Within r2SCAN, Y₂AuIn (Fm-3m) is found to have a net magnetization of 0.00 μB per atom.
Th₃Bi₄ (I-43d) was studied in r2SCAN, where its cell volume per atom equals 32.2 Å3/atom.
Within r2SCAN+U, Li₅Cu₃Co₂O₁₀ (R-3m) is found to have a theoretical band-gap energy of 1.05 eV.
Within PBEsol, at 0 K, by one route, aluminium oxyhydroxide (Pmn2₁) is found to have a P_sp of 23.0 μC cm⁻².
Within PBEsol, quasi-harmonic to first order, Ti₂MoAl (Fm-3m) is found to have an average linear thermal expansion coefficient at 300 K (PBEsol) of 7.3 10⁻⁶/K, an average linear thermal expansion coefficient from 300 to 1000 K calculated with PBEsol of 7.9 10⁻⁶/K and an average Grüneisen parameter at 300 K (PBEsol) of 1.41.
Within r2SCAN, from the optical spectrum, Cu₂BeAl (Fm-3m) is found to have a Drude plasma frequency of 8.35 eV.
AgCdAl₈ (R3m) was studied in isotropic Eliashberg theory in r2SCAN, where its isotropic Eliashberg T_c (r2SCAN) equals 0.2 K.
Within r2SCAN, from the optical spectrum, Y₂CuSi₃ (P6/mmm) is found to have a Drude plasma frequency of 3.42 eV.
CsVB₂O₆ (Cc) was studied in HSE06, where its theoretical band-gap energy equals 4.12 eV.
Within HSE06, KLa₂CuTeS₃ (Cmcm) is found to have a theoretical minimum vertical gap between the valence and conduction bands of 2.36 eV.
AgAlSiTe₄ (I-4) was studied in HSE06, on the structure from r2SCAN+rVV10, where its ion-clamped dielectric constant from the HSE06 hybrid functional equals 8.15.
PdSeS (P2₁/c) was studied in rev-vdW-DF2, where its cell volume per atom equals 20.7 Å3/atom.
Within HSE06, changed by as much as spin-orbit coupling changes PBE's, RbH₂IBr₂ (Cm) (gap: HSE06, wavelength: 589, thickness: 500) is found to have a theoretical electronic band gap E_g with SOC included of 5.27 eV.
BaP2TeO8 (C2) was studied in r2SCAN, where its net magnetization equals 0.00 μB per atom.
KAcSn₂O₆ (R32) was studied in r2SCAN, where its cell volume per atom equals 13.6 Å3/atom.
Within r2SCAN, La₄AsP₃ (Pm-3m) (temperature: 300) is found to have an intrinsic Seebeck coefficient S at 300 K (consensus of both scattering models) of -91 μV/K.
Within HSE06, KBiOSe (P4/nmm) is found to have a cell volume per atom of 24.7 Å3/atom.
Ca₂Au₃Bi (Pmm2) was studied in r2SCAN, where its net magnetization equals 0.00 μB per atom.
K₅CuAs₂ (P6₃/mmc) was studied in r2SCAN+rVV10 with independent particles and HSE06's gap, where its ion-clamped dielectric constant within the independent-particle approximation (IPA) equals 5.81, its polarization anisotropy of the absorption onset equals 0.04 eV and its absorption coefficient at 589 nm equals 7.83 per μm.
Within HSE06, ThTiBr₈ (Cm) is found to have a theoretical band-gap energy of 3.07 eV.
Within r2SCAN, ThSnSe (P4/nmm) is found to have a r2SCAN electron-phonon resistivity at 300 K in the lowest-resistivity direction of 7.92 uOhm cm, a maximum-to-minimum directional resistivity ratio from the r²SCAN functional of 17.58, a r2SCAN electron-phonon resistivity at 77 K in the Ziman approximation of 2.02 uOhm cm, a phonon-limited (1/ρ)(dρ/dT) at T = 300 K from r2SCAN of 0.35 % per K, an electron momentum relaxation time at 300 K (Drude model) of 23.2 fs and a plasma energy ħω_p (r2SCAN) of 4.27 eV.
Within r2SCAN, Th₆Pd₅Au₃ (R3) is found to have a theoretical band-gap energy of 0.00 eV.
YAu₄Si₂ (Cmmm) was studied in phonons alone in PBEsol, at 300 K, where its 300 K mean free path of conduction electrons equals 8.6 nm.
La₂WO₆ (P2₁2₁2₁) was studied in r2SCAN, where its cell volume per atom equals 14.9 Å3/atom. In the lab, La2WO6 (Pmn21) shows a volume of 15.04 Å³/atom (298 K, diffraction).